HISS gives the (100) face of Sc2YN3 (Pmmn) (8.1 Å thick layer) an electron affinity (EA) of 2.18 eV.

RS-DDH predicts that Sb substituting for P in Rb2K2HgP2 (R-3m) (1 in 8) has a computed widest gap in the density of states around EF of 1.982 eV and a computed electronic gap between occupied and empty levels of 1.982 eV.

PBEsol gives the (010) face of CrAs2 (Cmc21) (17.0 Å thick layer) a specific surface energy of 1.11 J m⁻².

SCAN gives the point defect Zr_In in tetragonal InAgS2 (25% Zr substitution) (remark: doubtful: the moment doesn't fit the electron count, so bands are partly filled on this k-mesh) a net spin magnetization integrated over the cell of 0.795 μ_B and a largest on-site spin moment of 0.384 μ_B.

r²SCAN gives a neutral Nb vacancy (site 5 of 5) in TaNb7AsP7 (P2) (32-atom cell) a near-Fermi-level density of states (DOS, window half-width ≈ 0.4 eV) of 0.387 states/eV per atom.

HSE06+D3 gives the neutral point defect V_H in LiOH (P4/nmm) (periodic cell with 24 atoms) an average outward breathing displacement of the defect's nearest neighbours of 0.088 angstrom and a largest atomic shift in the host crystal of 0.088 angstrom.

PBEsol predicts that La substituting for Y in Y3AlO (Pm-3m) (1 in 24) has a substitution energy E_sub of 0.26 eV.

HSE06 gives the (001) face of PtNbGe (Pnma) (7.5 Å thick layer) an E_vac − EF of 4.49 eV.

vdW-DF-cx predicts that Mo2WTa (Imm2) (remark: doubtful: it includes the strain energy of another functional's geometry) has a heat of formation of -0.12 eV/atom.

optB88-vdW gives CoCr3 (Pm-3n) a magnetization M of 0.33 μB per atom.

PBEsol gives the (010) surface of Ba2SeTe (Pmmn) (10.2 Å film) a specific surface energy of 0.29 J m⁻².

TPSS predicts that a two-dimensional crystal of GeSe (R-3m) (thickness of 3 layers) has a directional harmonic mean hole mass ⟨1/mh*⟩⁻¹ of 0.284 mₑ.

DSH gives V2SrO6 (C2/m) a computed bandgap of 4.85 eV.

mBEEF gives the (010) face of CuNiZr2 (P21/m) (6.2 Å thick layer) (remark: doubtful: it includes the strain energy of another functional's geometry) a specific surface energy of 1.83 J m⁻².

PBEsol predicts that the (101) face of CuSO4 (P-42c) (7.9 Å thick layer) has a mean nearest-neighbour distance of 1.566 angstrom, a slab thickness between the outermost nuclei of 6.218 angstrom and a min. internuclear distance of 1.431 angstrom.

r²SCAN predicts that Tl3FeCl5 (Fmmm) has a largest on-site spin moment of 3.487 μ_B.

HSE06 gives NaPoSeS (F222) a computed bandgap of 0.00 eV.

HSE06 gives the point defect Ge_Ga in GaAuLa6 (C2/m) (1 of 4 replaced) a near-Fermi-level density of states (DOS, window half-width ≈ 0.4 eV) of 0.779 states/eV per atom.

HSE03+SOC gives CuAuSeS3 (P21/m) a CBM effective mass of 0.71 mₑ.

r²SCAN+SOC predicts that Pd3Ta (Pmmn) has a volume per atom of 15.2 Å^3/atom. Measurements on Pd3Ta (I4/mmm) find a volume of 15.01 Å³/atom (diffraction).

PBEsol predicts that RuAgCu2 (P3m1) has a lowest ω_opt(Γ) (< 0 if imaginary) of 63.95 cm^-1.

r²SCAN+SOC gives the (001) face of BiInAg (Immm) (17.6 Å thick layer) an E_vac − EF of 4.26 eV.

PBEsol predicts that a neutral Y vacancy in YAgS2 (Pnma) (32-atom cell) has an average outward breathing displacement of the defect's nearest neighbours of 0.226 angstrom and a largest atomic shift in the host crystal of 2.844 angstrom.

r²SCAN gives Al3FeSc4 (P4/mmm) (remark: doubtful: it includes the strain energy of another functional's geometry) a heat of formation of -0.37 eV/atom.

rev-vdW-DF2 gives the point defect Nb_Hf in NiTiHfSi2 (I-4m2) (1 of 5 replaced) (remark: doubtful: it includes the strain energy of another functional's geometry) a substitution energy E_sub of 0.78 eV.

PBEsol predicts that the (010) surface of CsAu2P (Cmcm) (7.2 Å film) has an electron affinity (EA) of 2.28 eV.

r²SCAN gives the neutral point defect V_C in ScLaC (Pmmn) (periodic cell with 36 atoms) an average outward breathing displacement of the defect's nearest neighbours of 0.094 angstrom and a largest atomic shift in the host crystal of 0.114 angstrom.

HSE06 gives the neutral point defect Pt_Ru in Pt5RuTi2 (Pbam) (pure-element reservoirs, 32-atom supercell) (remark: doubtful: it includes the strain energy of another functional's geometry) an E_f of -0.61 eV.

PBEsol predicts that the (110) face of Cu5Mo (P4/mmm) (7.2 Å thick layer) has a near-Fermi-level density of states (DOS, window half-width ≈ 0.2 eV) of 0.538 states/eV per atom.

r²SCAN gives the neutral point defect V_B in Zr2HfB6 (P-31m) (periodic cell with 27 atoms) an average outward breathing displacement of the defect's nearest neighbours of 0.112 angstrom and a largest atomic shift in the host crystal of 0.121 angstrom.

BEEF-vdW predicts that CaNb2Pt2 (Fmmm) has a near-Fermi-level density of states (DOS, window half-width ≈ 0.4 eV) of 1.149 states/eV per atom.

HSE06 gives La5Al2Sn (I4/mcm) a near-Fermi-level density of states (DOS, window half-width ≈ 0.4 eV) of 0.794 states/eV per atom.